Calculated properties

formula; symmetry; functional; cell volume per atom [Å³ per atom]; measured
KLi2PS4; I-42m; DFT (PBE); 21.9; -
AgCrS2; R3m; SevenNet-l3i5 (machine-learned potential); 18.5; volume = 18.11 Å³/atom (diffraction)
Mg2HgZnTe4; R3m; PET-MAD-S 1.6 (machine-learned potential); 32.8; -
beta-GaN; -; PET-MAD-S 1.6+D3(BJ) (machine-learned potential); 11.3; GaN (P63mc): volume = 11.52 Å³/atom (diffraction)